According to DFT-LDA, the (100) face of α-CsHF2 (12.2 Å thick) has a calculated band gap of 6.42 eV.

At the GGA-PBE level, the (10-10) face of 4H-SiC (hydrogen-terminated film, 8.0 Å thick) shows a calculated band gap of 2.74 eV. As measured, bulk SiC (4-layer polytype, P63mc) has a band gap of 3.27 eV (optical).

According to PBE0@PBE, the (11-20) surface of wurtzite CdS (space group P63mc) (8.4 Å film) has a calculated band gap of 3.43 eV. Measurements on bulk CdS (greenockite, P63mc) find a band gap of 2.4 eV.

At the r2SCAN meta-GGA level, a freestanding sheet of BiSbTeSe2 shows a calculated band gap of 0.79 eV.

According to GGA-PBEsol, the (111) face of Tl2WCl6 (space group Fm-3m, cubic) (17.4 Å thick) has a calculated band gap of 0.00 eV.

At the GGA-PBE level, the (100) face of Zn3STe2 (space group I-4m2, tetragonal) (4.2 Å thick) shows a calculated band gap of 1.78 eV.

At the HSE06 hybrid DFT level, Sc2AlGaN4 (space group Cm, monoclinic) shows a calculated band gap of 2.20 eV.

According to HSE06@PBE, Sb4Se3STe2 (space group Pm, monoclinic) (remark: doubtful: the step to a band edge, which was taken from another method's bands, may not hold here) has a calculated band gap of 0.27 eV.